r2SCAN+rVV10 run on Mg4Se3S (space group P-6m2, #187) finished: mean atomic volume = 19.6 A^3/atom
r2SCAN+rVV10 run on Sc2O2Te (space group I4/mmm, #139) finished: mean atomic volume = 16.1 A^3/atom
r2SCAN meta-GGA run on L21 Ru2MnSn finished: mean atomic volume = 14.9 A^3/atom
r2SCAN+rVV10 run on NaBiTiO4 (space group Pca2_1, #29) finished: mean atomic volume = 13.1 A^3/atom
r2SCAN meta-GGA run on Y9Hf10N20 (space group P-1, #2) finished: mean atomic volume = 13.1 A^3/atom
r2SCAN meta-GGA run on ScGaTe3 (space group Cmc2_1, #36) finished: mean atomic volume = 32.4 A^3/atom
r2SCAN+rVV10 run on Rb2O (rubidium(I) oxide) (space group P-3m1, #164) finished: mean atomic volume = 28.1 A^3/atom; vs expt.: Rb2O (Fm-3m): volume = 25.52 Å³/atom (diffraction)
r2SCAN+rVV10 run on CaSnSe2 (space group Imma, #74) finished: mean atomic volume = 26.5 A^3/atom